DFT results

| Formula | Symmetry | System | Functional | Remark | Result | measured |
|---|---|---|---|---|---|---|
| CaF2-type CoSi2 | - | at p = 3 GPa | LAK | - | density of states within about 0.2 eV of the Fermi level 0.321 states/eV per atom; mean Fermi velocity 7.847 10⁵ m/s | - |
| In3P2As | P3m1 | - | GFN1-xTB (tight binding) | - | volume 27.0 Å³/atom | - |
| sigma-Ni2P2O7 | - | (001) biaxial strain, ε = +1% | PET-OMat-S (machine-learned potential) | not the ground state | energy relative to the unstrained cell 1.248 meV/atom; mean in-plane stress, positive in tension 1.823 GPa | - |
| CoPd | P-6m2, #187 | - | DFT-PBE | - | formation energy 0.09 eV/atom | - |
| In5PAs4 | R3m | - | DFT-HSE06 | - | calculated smallest direct gap 0.535 eV | - |
| Ba3Fe2MoO9 | P63/mmc, #194 | - | DFT-r2SCAN | - | largest spin moment on one atom 4.030 μB | - |
| RuIr | P-6m2 | -2.4% biaxial strain in the (0001) plane | CHGNet 0.3.0 (machine-learned potential) | - | lowest optical phonon at the zone centre (negative if imaginary) 109.8 cm⁻¹ | - |
| HfWSi4 | Amm2, #38 | - | vdW-DF-cx | - | formation energy -0.26 eV/atom | - |
| Al5InSb6 | P31m | - | DFT-r2SCAN | - | calculated band gap 1.20 eV | - |
| AlN | F-43m, #216 | - | MACE-MPA-0 (machine-learned potential) | - | volume 10.7 Å³/atom | AlN (P63mc): volume 10.43 Å³/atom (diffraction) |
| HfZrO4 | Pc | -0.8% biaxial strain in the (001) plane | DFT-PBE | - | volume 11.3 Å³/atom | - |
| SrPbTi2O6 | I-42m | +1% biaxial strain in the (001) plane | DFT-PBE | doubtful | hole mass (harmonic mean over directions) 1.504 m_e | - |
| Sc5AlIn2N8 | P2 | - | DFT-PBEsol | - | volume 11.2 Å³/atom | - |
| Ge2STe | Cm | -4.5% uniaxial strain along [010] | PET-OMAD-S (machine-learned potential) | - | volume 22.8 Å³/atom | - |
| La2Ni2I | P-6m2, #187 | - | LAK | - | calculated band gap 0.00 eV | - |
| ordered Sc0.6In0.4N | R-3m, #166 | - | vdW-DF-cx | - | calculated band gap 1.18 eV | - |
| ellisite (Tl3AsS3) | - | - | DFT-PBE | doubtful | hole mass (harmonic mean over directions) 0.875 m_e | - |
| Pb3SeTe2 | P-3m1, #164 | at p = 1 GPa | DFT-PBE | - | lattice constant a 4.522 Å; lattice constant c 11.07 Å; density 8.094 g/cm³; mean distance to the nearest neighbour 3.175 Å; shortest distance from Pb to its first shell of neighbours 3.110 Å; longest distance from Pb to its first shell of neighbours 3.245 Å | - |
| CuZnO2 | R-3m | at 12 GPa | DFT-r2SCAN | - | density of states within about 0.2 eV of the Fermi level 0.512 states/eV per atom; mean Fermi velocity 2.332 10⁵ m/s; spin polarisation near the Fermi level -100 %; largest spin moment on one atom 0.627 μB | - |
| Ag2Se | I4/mmm, #139 | - | SevenNet-l3i5 (machine-learned potential) | without LO-TO splitting | highest zone-center phonon frequency 62 cm-1 | - |
| In2SSe2 | P-3m1, #164 | biaxially strained by +2% in the (0001) plane, cell otherwise fixed | mBJ | - | calculated smallest direct gap 1.502 eV | - |
| Sc2NbVAl4Sb4 | C222, #21 | - | LAK | - | calculated band gap 0.00 eV | - |
| Cd5HgS6 | P3m1, #156 | - | DFT-PBEsol | without LO-TO splitting | highest zone-center phonon frequency 294 cm-1 | - |
| BiAlSe3 | R-3c, #167 | - | DFT-PBEsol | doubtful | density of states within about 0.2 eV of the Fermi level 0.125 states/eV per atom | - |
| W6Mo | R-3, #148 | - | EAM (force field) | - | volume 15.9 Å³/atom | - |
| SnSSe | - | isolated sheet, uniaxially strained by -1.2% along a shortest lattice vector | optB88-vdW | - | hole mass (harmonic mean over directions) 0.374 m_e; energy relative to the unstrained cell 1.181 meV/atom; uniaxial stress, positive in tension -0.761 N/m | - |
| ScGe2SbTe5 | P3m1, #156 | - | vdW-DF | - | hole mass (harmonic mean over directions) 0.254 m_e | - |
| Zn2Ge2Se3Te3 | Cm | - | PBE+D3(BJ) | doubtful | density of states within about 0.2 eV of the Fermi level 0.347 states/eV per atom | - |
| ScMn2AlAs | I4mm, #107 | constrained to the GdMn2AlAs lattice | DFT-PBEsol | - | mean distance to the nearest neighbour 2.547 Å; mean distance from the Sc site to its 16 nearest neighbours 3.178 Å | - |
| Cd2GaTaP4 | Pmm2 | - | DFT-PBEsol | - | formation energy -0.07 eV/atom | - |
| WMo | Cmmm | +2% biaxial strain in the (010) plane | PET-OMat-S (machine-learned potential) | without LO-TO splitting | highest zone-center phonon frequency 228 cm-1 | - |
| Sc2GaN3 | P-3m1 | +1.2% biaxial strain in the (0001) plane | PET-MAD-S 1.6 (machine-learned potential) | - | volume 10.8 Å³/atom | - |